DFT results

At the PBEsol level, S substituting for As (next to 1 Al and 3 Ga) in Ga2AlN2As (space group P3m1) (25% S) (remark: doubtful: the cells may differ in a second way, such as a distortion that only some of them made, so their differences needn't come from the stated change) shows a DOS within ~0.4 eV of EF of 0.187 states/eV per atom.
According to HSE06, Mg6SSe5 (space group C2/m, no. 12) has a theoretical E_gap of 2.78 eV.
According to r²SCAN+SOC, a (100) slab of BeCdSe2 (beryllium cadmium selenide) (space group Pmn2_1, no. 31) (film thickness 5.8 Å) (remark: doubtful: it includes the strain energy of another functional's geometry) has a surface energy per unit area of 0.39 J/m2.
At the HSE12 level, a two-dimensional structure of molybdenum ditelluride (MoTe2) shows a theoretical largest Eg near the Fermi energy of 1.852 eV and a theoretical highest occupied to lowest unoccupied eigenvalue gap of 1.852 eV.
At the HSE06 level, Na substituting for Ir in IrO2 (space group P42/mnm) (1 in 8) shows a DOS within ~0.4 eV of EF of 0.337 states/eV per atom.
At the PET-OMat-S+D3(BJ) (machine-learned potential) level, the neutral Ga vacancy (site 5 of 6) in As5Ga6InP2 (space group Imm2, no. 44) (28-site supercell, all Δμ = 0 relative to the elemental phases) shows an energy of formation of 3.58 eV.
At the r2SCAN level, a Ta dopant on a Zr site in Zr-Cu compound ZrCu5 (space group P6/mmm, no. 191) (1-in-6 replacement) shows an a of 4.795 Å, a cell parameter along the c axis of 4.075 Å, a ⟨dNN⟩ (dopant site, 6-fold coordination) of 2.708 Å and a relative change in mean atomic volume of -0.865 %.
At the DD-r²SCANH level, a Pd dopant on a Li site (3-fold site) in anticotunnite lithia (12.5% Pd-doped) shows a theoretical largest Eg near the Fermi energy of 3.398 eV, a theoretical highest occupied to lowest unoccupied eigenvalue gap of 3.398 eV, a net spin magnetization integrated over the cell of 1 μ_B and a highest spin moment of any atom of 0.787 μ_B. As measured, undoped Li2O (Fm-3m) has an optical gap of 6.6 eV (optical absorption).
According to r2SCAN, Mg3Au2InGe3 (space group Cm) (remark: doubtful: it includes the strain energy of another functional's geometry) has an E_mix (ref. Mg3Au2Ge4 and Mg3Au2In4, both C2/m) of -12.97 meV per atom.
According to r²SCAN+rVV10, ordered Sn1.5Si2.5GeC3 (space group R3m, no. 160) has an a of 3.275 Å and a cell parameter along the c axis of 77.27 Å.
According to optPBE-vdW, InCoTiS3 (space group P21/m) has a DOS within ~0.4 eV of EF of 0.470 states/eV per atom, a spin polarization around the Fermi energy of -12.47 % and a highest spin moment of any atom of 1.099 μ_B.
According to r2SCAN, the neutral O self-interstitial in Ba2CuF2O2 (space group I4/mmm, no. 139) (35-site supercell, all Δμ = 0 relative to the elemental phases) has an energy of formation of 0.24 eV.
According to PBEsol+DMFT, a neutral Mn antisite on the Zr site (13-fold site) in Zr-Mn-Au compound Zr3Mn2Au (space group P4/mmm, no. 123) (24 atoms/cell) has a largest screened d-shell local moment in the paramagnetic phase of 3.583 μ_B and a largest instantaneous d-shell moment m_inst of 3.723 μ_B.
According to HSE06+D3(BJ), a two-dimensional structure of ordered W0.2Mo0.8Se2 (space group Cm, no. 8) (1 layer thick) has an ionization potential (IP) of 5.68 eV.
According to LDA, Mn substituting for Hf in cubic Hf3N4 (space group I-43d) (16.7% Mn) has a theoretical largest Eg near the Fermi energy of 0.336 eV and a theoretical highest occupied to lowest unoccupied eigenvalue gap of 0.336 eV. Experiment gives undoped Hf3N4 (I-43d) a band gap of 2.05 eV (soft X-ray absorption and emission spectroscopy).
At the LDA level, a Mg dopant on an In site in InSnSb (indium tin antimonide) (space group P6_3mc, no. 186) (25% Mg-doped) shows a DOS within ~0.4 eV of EF of 0.363 states/eV per atom.